Computed values

Within DFT (r2SCAN), Pb8S2Se3Te3 in Pmm2 (remark: doubtful: it includes the strain energy of another functional's geometry) is found to have a formation energy from the elements of -0.58 eV per atom.

Within DFT-PBE, WSiC2 in P3m1 is found to have a formation energy from the elements of 0.21 eV per atom.

Experiment gives LaAlO3 (Pm-3m) a volume of 11.08 Å³/atom (diffraction). Within DFT-PBE, cubic perovskite LaAlO3 is found to have a cell volume per atom of 11.1 Å^3/atom.

silver magnesium oxide (Ag6MgO4) in P63mc was studied in MACE-MPA-0 (machine-learned potential), where its formation energy from the elements equals -0.46 eV per atom.

calcium lithium arsenide (CaLiAs) in P-62m was studied in PET-OMAD-S (machine-learned potential), where its formation energy from the elements equals -1.08 eV per atom.

Within DFT (LDA), ScGe2GaTe5 in P3m1 is found to have a cell volume per atom of 26.0 Å^3/atom.

Within DFT (r2SCAN), β-Sn-type InSb ((001) in-plane biaxial strain of -0.8%) is found to have a density of electronic states g(E) within roughly 0.2 eV on either side of the Fermi level of 0.386 states/eV per atom, an average Fermi velocity of 12.41 10⁵ m/s and an average in-plane stress (tensile positive) of -1.048 GPa.

Measurements on SiO2 (P6222) find a volume of 13.23 Å³/atom (diffraction). Within PBE+D3(BJ), β-quartz SiO2 is found to have a cell volume per atom of 13.8 Å^3/atom.

In4PBi3 in Amm2 was studied in MACE-MPA-0 (machine-learned potential), where its formation energy from the elements equals 0.05 eV per atom.

Within optB88-vdW, the Pt-Ag compound PtAg3 in P2/m is found to have a calculated Eg of 0.00 eV.

Within MACE-MPA-0 (machine-learned potential), the Fe-Co-Ni compound FeCoNi2 in Pmm2 is found to have a bulk elastic modulus of 191 GPa.

Within PW91, the Li-Rh-Cu-Bi compound LiRhCuBi in F-43m (in the LiRhPdBi lattice) is found to have a density of electronic states g(E) within roughly 0.2 eV on either side of the Fermi level of 0.620 states/eV per atom and an average Fermi velocity of 4.896 10⁵ m/s.

hafnium niobium oxide (HfNbO4) in P-4m2 (under uniaxial strain of +2% in the [001] direction) was studied in DFT-PBEsol, where its lattice constant a equals 3.535 Å, its c equals 5.136 Å, its density ρ equals 8.678 g/cm^3, its average nearest-neighbour interatomic distance equals 2.039 Å, its shortest bond length from Hf to its first coordination sphere equals 2.050 Å and its longest Hf–neighbour distance in the first coordination sphere equals 2.050 Å.

hcp Cu ((11-20) in-plane biaxial strain of +3%) was studied in DFT-PBEsol (remark: without LO-TO splitting), where its highest Γ-point phonon frequency equals 227 cm⁻¹.

zinc tin nitride (ZnSnN2) in Ima2 (in the ZnGeN2 lattice) was studied in revPBE+D3(BJ) (remark: doubtful), where its density of electronic states g(E) within roughly 0.2 eV on either side of the Fermi level equals 0.095 states/eV per atom.

strontium barium ruthenium oxide (SrBaRu2O6) in P4/mmm ((001) in-plane biaxial strain of -0.5%) was studied in MACE-MPA-0 (machine-learned potential), where its strain energy equals 0.438 meV per atom and its average in-plane stress (tensile positive) equals -1.088 GPa.

Within DFT-PBEsol, a two-dimensional structure of iron chromium oxide (FeCrO4) (uniaxially strained in-plane by +1.5%, normal to a shortest lattice vector) is found to have an in-plane strain perpendicular to the loading direction of -0.816 %.

Within SevenNet-0 (machine-learned potential), sodium lithium iron fluoride (Na2LiFeF6) in P-3m1 is found to have a c11 of 28.38 GPa, a c12 of -3.96 GPa, a c13 of -5.64 GPa, a c33 of 85.36 GPa and a c44 of -12.34 GPa.

ordered Ta0.5Nb0.5C in P-6 ((0001) in-plane biaxial strain of -1.6%) was studied in DFT-PBEsol, where its strain perpendicular to the (0001) plane equals 1.262 %.

Within MACE-MPA-0 (machine-learned potential), Si2Bi2O in I4/mmm is found to have a c11 of 48.86 GPa, a c12 of 49.53 GPa, a c13 of 26.74 GPa, a c33 of 33.84 GPa and a c44 of -1.36 GPa.

SnCuPF in P4/mmm (+4.5% shear deformation between [001] and [100]) was studied in DFT-PBEsol, where its density of electronic states g(E) within roughly 0.2 eV on either side of the Fermi level equals 0.141 states/eV per atom, its strain energy equals 2.175 meV per atom and its shear component of the stress tensor equals 0.908 GPa.

Within GFN1-xTB (tight binding), ordered Si0.5Ge0.5 in R-3m (under uniaxial strain of +3% in the [11-20] direction, other dimensions fixed) is found to have a min. optical phonon freq. at Γ (imag. as negative) of 71.78 cm⁻¹.

Within DFT (r2SCAN), titanium oxide (TiO2) in P3221 is found to have a ΔE relative to P3121 of 0.00 meV per atom.

When MnCr2S4 (Fd-3m) is measured, the ordered moment is 4.7 μB (for Mn, at 4.2 K, by neutron diffraction). Within DFT-PBEsol, MnCr2S4 in C2/m is found to have a largest single-site spin moment (m_max) of 3.576 μB.